PbS0.511Se0.489 in Fm-3m, random alloy
functional: r²SCAN+rVV10
ΔEf: -0.7 eV atom⁻¹

cubic GaP
functional: DFT-r2SCAN
ΔEf: -0.5 eV atom⁻¹
experiment: formation enthalpy -24.4 kcal/mol, or -0.529 eV/atom (sphalerite, 298 K, dissociation pressure)

defect-spinel Al2S3
functional: DFT-r2SCAN
ΔEf: -1.2 eV atom⁻¹
experiment: Al2S3 (P61): formation enthalpy -172.9 kcal/mol, or -1.5 eV/atom (298 K, combustion microbomb calorimetry)

Mn0.75Cr0.25B4 in Pnnm, random alloy
functional: DFT-r2SCAN
ΔEf: -0.2 eV atom⁻¹

LaCo4Zn in P-6m2
functional: DFT-r2SCAN
ΔEf: 0.0 eV atom⁻¹

Mg0.375Zn0.625Al2O4 in Fd-3m, random alloy
functional: DFT-r2SCAN
ΔEf: -3.0 eV atom⁻¹

β-As2Te3 in R-3m
functional: r²SCAN+rVV10
ΔEf: 0.0 eV atom⁻¹
experiment: As2Te3 (C2/m): formation enthalpy -9 kcal/mol (298 K)

Y0.25Gd0.75VO3 in Pnma, random alloy
functional: r²SCAN+U
ΔEf: -3.2 eV atom⁻¹

Th0.25Zr0.75Ge2 in Cmcm, random alloy
functional: DFT-r2SCAN
ΔEf: -0.6 eV atom⁻¹

Ga2Ca3N4 in C2/c
functional: DFT-r2SCAN
ΔEf: -0.9 eV atom⁻¹

Ta4SrO11 in P6322
functional: DFT-r2SCAN
ΔEf: -3.2 eV atom⁻¹

YNb0.25Ta0.75O4 in C2/c, random alloy
functional: DFT-r2SCAN
ΔEf: -3.5 eV atom⁻¹

tetragonal U3Si
functional: DFT-r2SCAN
ΔEf: -0.3 eV atom⁻¹
experiment: formation enthalpy -105 kJ/mol (at 298 K, by calorimetry)

Ba2Ge2Te5 in Pna21
functional: r²SCAN+rVV10
ΔEf: -1.0 eV atom⁻¹

CrPdO2 delafossite
functional: DFT-r2SCAN
ΔEf: -1.7 eV atom⁻¹

Cu2GeTe3 in Imm2
functional: r²SCAN+rVV10
ΔEf: -0.1 eV atom⁻¹
experiment: Cu2GeTe3 (phase not stated): formation enthalpy -92 kJ/mol (298 K, EMF)

ZrGd2O5 in Cmcm
functional: DFT-r2SCAN
ΔEf: -3.7 eV atom⁻¹

CoB2O4 in C2/c
functional: r²SCAN+U
ΔEf: -2.3 eV atom⁻¹

Fe0.25Ga0.75N in F-43m, random alloy
functional: DFT-r2SCAN
ΔEf: -0.5 eV atom⁻¹

AgBi0.25In0.75Se2 in R-3m, random alloy
functional: DFT-r2SCAN
ΔEf: -0.4 eV atom⁻¹

CuGa0.375Al0.625Se2 in I-42d, random alloy
functional: DFT-r2SCAN
ΔEf: -0.7 eV atom⁻¹

GeAs2Te4 in R-3m
functional: r²SCAN+rVV10
ΔEf: 0.0 eV atom⁻¹

YCr0.75Mn0.25O3 in Pnma, random alloy
functional: r²SCAN+U
ΔEf: -3.2 eV atom⁻¹

Ca3Ge0.762Sn0.238O in Pm-3m, random alloy
functional: DFT-r2SCAN
ΔEf: -1.8 eV atom⁻¹